Simulation summary

Formula	Space group	System	Theory	Result
tetragonal NiScAlO4	P4_122, #91	-	r²SCAN+U	mean atomic volume 10.4 Å³/atom
Sc3Ta3Os8Sn2	Pm-3m	-	r²SCAN+rVV10	modulus of elasticity in shear 138 GPa; Young's modulus E 350 GPa
hexagonal LiAl3	P6_3/mmc, #194	-	GGA-PBEsol	E_form -0.06 eV atom⁻¹
cubic Gd2O3	Ia-3, #206	site: Gd1	an estimate of Ce³⁺'s light (PBEsol ΔSCF and a learned potential's force constants, scaled to measurement)	predicted energy of the 5d–4f luminescence of Ce³⁺ 2.24 eV